{"compound": "HgZn5STe5", "space_group": "Cm, #8", "method": "PBE0@PBE", "calculated band gap E_g [eV]": 2.1}
{"compound": "ordered Cd0.5Hg0.5Se0.5Te0.5", "space_group": "R3m, #160", "method": "LDA", "average volume per atom [Å³ per atom]": 31}
{"compound": "ordered Mg0.5Zn0.5O", "space_group": "P-6m2, #187", "system": "-1.5% biaxial strain parallel to (10-10)", "method": "LDA", "calculated minimum direct energy gap [eV]": 2.102, "experiment": "Mg0.5Zn0.5O (alloy, P63mc): band gap 4.5 eV (film)"}
{"compound": "ordered W0.5Mo0.5O3", "space_group": "P4/mmm, #123", "method": "revTPSS", "remark": "doubtful", "electronic density of states near the Fermi level (within about 0.2 eV) [states/eV per atom]": 0.072}
{"compound": "ordered W0.5Mo0.5S2", "space_group": "P-6m2, #187", "system": "+4.5% (0001) biaxial strain, out-of-plane dimension fixed", "method": "PBE+D3(BJ)", "average nearest-neighbor distance [angstrom]": 2.438, "shortest bond length from Mo to its first coordination sphere [angstrom]": 2.435, "maximum first-shell bond length around molybdenum [angstrom]": 2.435}
{"compound": "InBPAs", "space_group": "R3m, #160", "method": "B3PW91", "remark": "doubtful: the step to a band edge, which was taken from another method's bands, may not hold here", "calculated minimum direct energy gap [eV]": 1.184}
{"compound": "Zr3Ge3N8", "space_group": "R3, #146", "method": "HSE06@PBE", "calculated minimum direct energy gap [eV]": 3.466}
{"compound": "Ga4S3Te3", "space_group": "Immm", "system": "at 2 GPa", "method": "revPBE", "electronic density of states near the Fermi level (within about 0.2 eV) [states/eV per atom]": 0.368}
{"compound": "LaF3", "space_group": "Pnma, #62", "system": "-1% [100] uniaxial strain", "method": "PET-OMat-S (machine-learned potential)", "average volume per atom [Å³ per atom]": 15, "experiment": "unstrained LaF3 (P-3c1): volume 13.69 Å³/atom (diffraction)"}
{"compound": "ordered Cd0.5Zn0.5S0.5Se0.5", "space_group": "Amm2, #38", "method": "rev-vdW-DF2", "average volume per atom [Å³ per atom]": 21}
{"compound": "Co2YGe2", "space_group": "I4/mmm, #139", "method": "SevenNet-0 (machine-learned potential)", "average volume per atom [Å³ per atom]": 16}
{"compound": "Co2Fe3", "space_group": "Fmmm, #69", "system": "+1.5% biaxial strain parallel to (001)", "method": "GGA-PBEsol", "lattice constant a [angstrom]": 2.825, "b-axis lattice constant [angstrom]": 4.004, "length of lattice vector c [angstrom]": 19.55, "density ρ [g cm⁻³]": 8.568, "average nearest-neighbor distance [angstrom]": 2.404, "shortest bond length from Co to its first coordination sphere [angstrom]": 2.398}
{"compound": "alpha-AlPO4", "method": "HSE06@PBE", "calculated band gap E_g [eV]": 7.6, "experiment": "AlPO4 (phase not stated): optical gap 8.1 eV"}
{"compound": "ordered Zr0.5Ti0.5Si", "space_group": "Cmmm, #65", "method": "LDA", "min. optical phonon freq. at Γ (imag. as negative) [cm⁻¹]": 71.90}
{"compound": "Pd3La7", "space_group": "P63mc, #186", "method": "GGA-PBE", "E_form [eV/atom]": -0.5}
{"compound": "ordered GaSe0.75S0.25", "space_group": "R3m, #160", "method": "BLYP+D3(BJ)", "min. optical phonon freq. at Γ (imag. as negative) [cm⁻¹]": 32.26}
{"compound": "Ba2ZrTiO6", "space_group": "P4/mmm", "system": "+2.25% shear strain between [001] and [100]", "method": "GGA-PBEsol", "strain energy per atom [meV atom⁻¹]": 2.208, "σ_shear [GPa]": 2.307}
{"compound": "Fe7Ni", "space_group": "C2/m", "method": "GGA-PBEsol", "electronic density of states near the Fermi level (within about 0.2 eV) [states/eV per atom]": 0.880, "spin polarisation in the vicinity of the Fermi level [%]": -7.03, "maximum spin magnetic moment on a single atom [μ_B]": 2.534}
{"compound": "α-quartz SiO2", "method": "B3LYP", "calculated band gap E_g [eV]": 8.0, "experiment": "band gap 9.0 eV (quartz, approximate)"}
{"compound": "CuPdCoMn", "space_group": "Pmm2, #25", "method": "MACE-MPA-0 (machine-learned potential)", "remark": "without LO-TO splitting", "ω_max(Γ) [cm⁻¹]": 226}
{"compound": "Zn5S4Se", "space_group": "R3m", "method": "GGA-PBE", "CBM effective mass [m_0]": 0.15}
{"compound": "ordered Ga3.5Al0.5NAs3", "space_group": "R3m, #160", "method": "MACE-MPA-0 (machine-learned potential)", "elastic stiffness coefficient c44 [GPa]": 30.29}
{"compound": "NiCr2CAs", "space_group": "Amm2, #38", "method": "GGA-PBE", "magnetic moment per atom [Bohr magnetons per atom]": 0.0}
{"compound": "ZrNbN2", "space_group": "P-6", "method": "SevenNet-l3i5 (machine-learned potential)", "bulk modulus K [GPa]": 258}